Computed values

Compound & Space group & Case & Theory & Cell volume per atom [Å3/atom] & experimental value \\
\hline
monoclinic Sc$_5$AlN$_6$ & P2/m & - & DFT (PBEsol) & 10.7 & - \\
rhombohedral ScIn$_2$AlO$_6$ & R3 & P = 5 GPa & DFT (PBEsol) & 11.0 & - \\
InGaAsP & R3m & - & PET-OMAD-S (machine-learned potential) & 24.1 & - \\
orthorhombic Ta$_2$O$_5$ & Pmmn & (100)-plane biaxial strain: -0.5% & DFT (PBEsol) & 13.7 & unstrained Ta2O5 (Pmmm): volume = 12.73 Å³/atom (diffraction) \\
tetragonal Sn$_3$Si & P-4m2 & under uniaxial strain of +1.6% in the [110] direction & PET-OMAD-S (machine-learned potential) & 30.8 & - \\
Nb2CN & Imma & - & PET-OMAD-S (machine-learned potential) & 10.8 & - \\
tetragonal Cs$_2$PbSnF$_6$ & P4/mmm & - & SevenNet-0 (machine-learned potential) & 22.9 & - \\
Pt2Ge & P63/mmc & - & PW91 & 16.0 & - \\